Computed values

With the RPA on formation and cohesion (on r²SCAN's orbitals), we obtain for Sn5Te7 (C2/m) (remark: from white Sn) a formation energy by the RPA of -0.21 eV per atom.
Calculations on Heusler Ni₂TiGa (Fm-3m) with the RPA on formation and cohesion (on r²SCAN's orbitals) (remark: from hcp Ti) yield a formation energy by the RPA of -0.55 eV per atom. Measurements on Ni2TiGa (Fm-3m) find a formation enthalpy of -170 kJ/mol, or -0.4405 eV/atom (298 K, direct reaction calorimetry).
Calculations on tetragonal BiCo₂O₆ (P4₂/mnm) with the RPA on formation and cohesion (on r²SCAN's orbitals) (remark: from ferromagnetic hcp Co) yield a formation energy by the RPA of -0.88 eV per atom.
With the RPA on formation and cohesion (on r²SCAN's orbitals), we obtain for orthorhombic Pd₆BiSb (Pmma) a formation energy by the RPA of -0.36 eV per atom and a cohesive energy by the RPA of 3.70 eV per atom.
With the RPA on formation and cohesion (on r²SCAN's orbitals), we obtain for orthorhombic BaRhAl₄ (Pmma) a formation energy by the RPA of -0.57 eV per atom and a cohesive energy by the RPA of 3.96 eV per atom.
With the RPA on formation and cohesion (on r²SCAN's orbitals), we obtain for tetragonal Hf₈N₅ (P-4m2) a formation energy by the RPA of -1.36 eV per atom and a cohesive energy by the RPA of 7.10 eV per atom.
With the RPA on formation and cohesion (on r²SCAN's orbitals), we obtain for CdIn2SnAs4 (I-42m) (remark: from white Sn) a formation energy by the RPA of -0.24 eV per atom.
With the RPA on formation and cohesion (on r²SCAN's orbitals), we obtain for orthorhombic GdGaO₃ (Pnma) a formation energy by the RPA of -2.98 eV per atom.
Calculations on orthorhombic Li₂SrRh (Pmmn) with the RPA on formation and cohesion (on r²SCAN's orbitals) yield a formation energy by the RPA of -0.10 eV per atom and a cohesive energy by the RPA of 2.61 eV per atom.
Calculations on monoclinic Y₂Zr₂N₃ (C2/m) with the RPA on formation and cohesion (on r²SCAN's orbitals) (remark: from hcp Zr) yield a formation energy by the RPA of -1.60 eV per atom.
With the RPA on formation and cohesion (on r²SCAN's orbitals), we obtain for orthorhombic Y₃IrO (Cmcm) a formation energy by the RPA of -1.69 eV per atom and a cohesive energy by the RPA of 6.19 eV per atom.
With the RPA on formation and cohesion (on r²SCAN's orbitals), we obtain for rhombohedral LuZnFeO₄ (R3m) (remark: from ferromagnetic bcc Fe and O2 molecules) a formation energy by the RPA of -2.42 eV per atom.
With the RPA on formation and cohesion (on r²SCAN's orbitals), we obtain for irarsite (IrAsS) (P2₁3) (remark: from grey As) a formation energy by the RPA of -0.68 eV per atom.
Calculations on orthorhombic ZrTiN (Pmmn) with the RPA on formation and cohesion (on r²SCAN's orbitals) (remark: from hcp Zr and hcp Ti) yield a formation energy by the RPA of -1.23 eV per atom.
With the RPA on formation and cohesion (on r²SCAN's orbitals), we obtain for Ta2Co3Si (P63/mmc) (remark: from ferromagnetic hcp Co) a formation energy by the RPA of -0.44 eV per atom.
With the RPA on formation and cohesion (on r²SCAN's orbitals), we obtain for monoclinic CaAgZn (C2/m) a formation energy by the RPA of -0.25 eV per atom and a cohesive energy by the RPA of 2.05 eV per atom.
Calculations on orthorhombic Ca₄Pd₃Cu (Pmm2) with the RPA on formation and cohesion (on r²SCAN's orbitals) yield a formation energy by the RPA of -0.53 eV per atom and a cohesive energy by the RPA of 3.05 eV per atom.
Calculations on orthorhombic NbIr (Pmma) with the RPA on formation and cohesion (on r²SCAN's orbitals) yield a formation energy by the RPA of -0.57 eV per atom and a cohesive energy by the RPA of 7.67 eV per atom.
With the RPA on formation and cohesion (on r²SCAN's orbitals), we obtain for Heusler Fe₂VAl a formation energy by the RPA of -0.36 eV per atom.
Calculations on orthorhombic Mn₂Co₃Si (Cmmm) with the RPA on formation and cohesion (on r²SCAN's orbitals) (remark: from α-Mn and ferromagnetic hcp Co) yield a formation energy by the RPA of -0.22 eV per atom.
With the RPA on formation and cohesion (on r²SCAN's orbitals), we obtain for tetragonal ordered Hf₀.₂Zr₀.₈N (I4/m) (remark: from hcp Zr) a formation energy by the RPA of -1.84 eV per atom.